- Re$_{3}$InAs$_{5}$Te (Fmm2, orthorhombic): r2SCAN+rVV10 modulus of rigidity 103 GPa, E-modulus 255 GPa
- MgSiN2 (R-3m): r2SCAN modulus of rigidity 207 GPa, E-modulus 484 GPa [experiment: MgSiN2 (Pna21): shear modulus 113 GPa (powder), Young's modulus 281 GPa (ceramic)]